Simulation summary

crystal & symmetry & case & theory & remark & result & lab value \\
\hline
TaSe5 & Cmcm & (100) in-plane biaxial strain of -1% & r2SCAN+D3(BJ) & - & distance from tantalum to the furthest atom in its first coordination sphere 2.674 Å; strain perpendicular to the (100) plane 0.412 % & - \\
MnFeCo3Ni3 & Cccm & - & GGA-PBEsol & - & density of electronic states g(E) within roughly 0.4 eV on either side of the Fermi level 1.249 states/eV per atom; degree of spin polarisation around E_F -4.10 %; largest on-site spin moment 2.640 μB & - \\
Rh6PdPt & Cmmm & - & HSE & - & average volume per atom 14 Å3/atom & - \\
FePdS2 & P-6m2 & under 4 GPa & DFT-LDA & - & total magnetic moment per atom 0.0 Bohr magnetons per atom & - \\
La3ScSb5 & P63/mcm & - & r²SCAN & doubtful: it includes the strain energy of another functional's geometry & heat of formation -1.2 eV/atom & - \\
Sc2MnCdC & P4/mmm & - & HSE & doubtful: it includes the strain energy of another functional's geometry & heat of formation -0.4 eV/atom & - \\
GeSe2 & I-42d & - & GGA-PBEsol & - & average volume per atom 27 Å3/atom & - \\
BaVS3 & Pm-3m & - & rev-vdW-DF2 & - & density of electronic states g(E) within roughly 0.2 eV on either side of the Fermi level 0.549 states/eV per atom; degree of spin polarisation around E_F 18.49 % & - \\
C14H14Cl2N2OZn & P-1 & - & r2SCANh & - & calculated E_gap 2.6 eV & - \\
Nb2WMo4 & Fmm2 & - & PET-OMAD-S (machine-learned potential) & - & incompressibility 230 GPa & - \\
Mn2C & Pnnm & ↑↑↓↓ spin order & DFT-LDA & - & total magnetic moment per atom 0.0 Bohr magnetons per atom & - \\
Ti4Al3 & P6/mmm & uniaxially strained by +1% along [11-20] & EAM (force field) & doubtful: it relaxed to a cell whose proportions differ from the given one's by over 8% & strain energy E_s 0.725 meV atom⁻¹; uniaxial tensile stress (negative in compression) 1.384 GPa & - \\
Cd5Hg2STe6 & Cm & +2.4% biaxial strain in the (001) plane & HSE & - & average volume per atom 34 Å3/atom & - \\
CoNi2Zn & P4/mmm & - & MS1 & - & density of electronic states g(E) within roughly 0.2 eV on either side of the Fermi level 0.645 states/eV per atom; Fermi velocity averaged over the Fermi surface 3.786 10⁵ m/s; degree of spin polarisation around E_F -52.37 %; largest on-site spin moment 2.023 μB & - \\
Ta6HfRu & Pmmm & - & v2-sregTM & - & calculated E_gap 0.0 eV & - \\
CO2 & R-3c & under 1 GPa & rVV10 & - & average volume per atom 13 Å3/atom & CO2 (Pa-3) at ambient pressure: volume 14.82 Å³/atom (150 K, diffraction) \\